DFT results

Task: estimate the PBEsol0 result for OsThH6 (space group R-3m) (at p = 4 GPa) (remark: doubtful: the step to a band edge, which was taken from another method's bands, may not hold here).
Answer: calculated band gap Eg 3.92 eV

Task: estimate the rMGGAC result for ordered KAlSe1.5Te0.5 (space group C2).
Answer: conduction-band effective mass 0.32 m_e

Task: estimate the r2SCAN result for ZrSi2-type hafnium disilicide.
Answer: atomic volume 16.2 Å3/atom
In experiments on HfSi2 (Cmcm), the volume is 16.23 Å³/atom (diffraction).

Q: What does PBEsol give for PbCoFeCr (space group F-43m) (remark: without LO-TO splitting)?
A: The highest phonon wavenumber at q = 0 (without LO–TO splitting) is 220 cm⁻¹.